Simulation summary

Task: estimate the DFT-PBE result for monoclinic ordered Hf₀.₂₅Ti₀.₇₅Si [No. 6].
Answer: volume 15.5 Å³/atom

Task: estimate the MACE-MPA-0 (machine-learned potential) result for B2 MnZn [No. 221] (-0.8% biaxial strain in the (001) plane).
Answer: volume 13.7 Å³/atom
Experimentally, unstrained MnZn (Pm-3m) has a volume of 14.47 Å³/atom (diffraction).

Task: estimate the PBE+D3(BJ) result for tetragonal ordered Cd₀.₅Zn₀.₅Te [No. 115] (-2.4% biaxial strain in the (110) plane).
Answer: volume 30.7 Å³/atom

Q: What does DFT-PBE give for LaYO3 [P3m1] (-0.5% biaxial strain in the (10-10) plane)?
A: The volume is 15.2 Å³/atom.

Task: estimate the SevenNet-0 (machine-learned potential) result for monoclinic WGeSi [No. 8] (+1% uniaxial strain along [010]).
Answer: volume 14.6 Å³/atom

Q: What does PBE+D3 give for tetragonal Li₂PbGeS₄ [No. 82]?
A: The volume is 23.9 Å³/atom.

Q: What does rev-vdW-DF2 give for trigonal ScGe₂SbTe₅ [No. 156] (-1% biaxial strain in the (0001) plane)?
A: The volume is 28.8 Å³/atom.

Q: What does MACE-MPA-0 (machine-learned potential) give for trigonal IrTe₂ (iridium telluride) [No. 164]?
A: The volume is 25.4 Å³/atom.
As measured, IrTe2 (C2) has a volume of 23.77 Å³/atom (100 K, diffraction).

Task: estimate the rSCAN result for beta-LiAl (at 5 GPa).
Answer: volume 14.7 Å³/atom

Task: estimate the rigid-ion Morse (force field) result for tetragonal Ba₂TiSnO₆ (barium titanium tin oxide) [No. 123] (-0.75% uniaxial strain along [100]).
Answer: volume 13.4 Å³/atom

Task: estimate the revTPSS result for B1 PbSe (+1% biaxial strain in the (001) plane).
Answer: volume 29.5 Å³/atom
In the lab, unstrained PbSe (Fm-3m) shows a volume of 28.71 Å³/atom (diffraction).

Task: estimate the DFT-r2SCAN result for lautite (CuAsS) [Pnma] (+1% biaxial strain in the (001) plane).
Answer: volume 19.4 Å³/atom
When unstrained CuAsS (Pnma) is measured, the volume is 19.35 Å³/atom (298 K, diffraction).

Task: estimate the MACE-MPA-0+D3(BJ) (machine-learned potential) result for trigonal ordered Mg₀.₂₅Zn₀.₇₅O [No. 156] (-0.75% biaxial strain in the (10-10) plane).
Answer: volume 12.0 Å³/atom

Task: estimate the DFT (LDA) result for rhombohedral NaFeO₂ (sodium iron oxide) [No. 166] (spins alternating (10-11) planes).
Answer: volume 9.0 Å³/atom
Experiment gives NaFeO2 (Pna21) a volume of 13.60 Å³/atom (diffraction).

Task: estimate the bond-order (force field) result for cubic ordered CdTe₀.₇₅Se₀.₂₅ [No. 215].
Answer: volume 32.3 Å³/atom

Q: What does r2SCAN+D3(BJ) give for bismuthinite (Bi₂S₃) (-2.4% biaxial strain in the (001) plane)?
A: The volume is 24.3 Å³/atom.
Experimentally, unstrained Bi2S3 (Pnma) has a volume of 25.35 Å³/atom (diffraction).

Task: estimate the DFT-PBEsol result for hcp Sc [No. 194].
Answer: volume 23.6 Å³/atom
Experiment gives it a volume of 24.81 Å³/atom (diffraction).

Q: What does DFT-PBEsol give for tetragonal LiMg₁₄SbO₁₆ [No. 123] (-1.5% biaxial strain in the (110) plane)?
A: The volume is 9.6 Å³/atom.

Task: estimate the GFN1-xTB (tight binding) result for monoclinic In₇P₅As₂ [No. 5] (C2 order with 48% unlike pairs).
Answer: volume 27.0 Å³/atom

Q: What does DFT-PBEsol give for hexagonal ordered Si₀.₂₅Ge₀.₇₅ [No. 187] (+2% uniaxial strain along [1-100])?
A: The volume is 22.4 Å³/atom.

Task: estimate the DFT (LDA) result for monoclinic ordered GeS₀.₅Se₀.₂₅Te₀.₂₅ [No. 6] (+1% biaxial strain in the (001) plane).
Answer: volume 22.0 Å³/atom

Q: What does revPBE+D3(BJ) give for tetragonal CaTl₂Si₂ (calcium thallium silicide) [No. 99] (-1% biaxial strain in the (110) plane)?
A: The volume is 28.2 Å³/atom.

Q: What does SevenNet-0 (machine-learned potential) give for orthorhombic Gd₃CeO₄ (gadolinium cerium oxide) [No. 38] (at 10 GPa)?
A: The volume is 17.7 Å³/atom.

Task: estimate the PW91 result for bct Sn [No. 139].
Answer: volume 27.5 Å³/atom
In the lab, Sn (I4/mmm) shows a volume of 29.51 Å³/atom (diffraction).

Q: What does PET-OMAD-S (machine-learned potential) give for tetragonal ordered Hf₀.₅Zr₀.₅O₂ [No. 115] (+2% uniaxial strain along [001])?
A: The volume is 11.1 Å³/atom.

Task: estimate the EAM (force field) result for tetragonal intermetallic Fe₆Co₆PtNi [No. 99].
Answer: volume 11.5 Å³/atom

Task: estimate the rev-vdW-DF2 result for SnGeSe2 [Pmc21] (-1% uniaxial strain along [100]).
Answer: volume 25.3 Å³/atom

Task: estimate the MACE-MPA-0 (machine-learned potential) result for Hf3TiC2N2 [P4mm].
Answer: volume 11.6 Å³/atom

Task: estimate the DFT (LDA) result for tetragonal PbZrO₂Se [No. 99] (+1% biaxial strain in the (100) plane).
Answer: volume 19.0 Å³/atom

Q: What does MACE-MPA-0 (machine-learned potential) give for monoclinic ScGa₂Al₃N₆ (scandium gallium aluminum nitride) [No. 8]?
A: The volume is 11.5 Å³/atom.

Task: estimate the DFT-PBE result for rutile-type WO₂.
Answer: volume 11.1 Å³/atom
Experimentally, WO2 (P21/c) has a volume of 11.09 Å³/atom (diffraction).

Q: What does MACE-MPA-0 (machine-learned potential) give for CoTe [P63/mmc]?
A: The volume is 17.7 Å³/atom.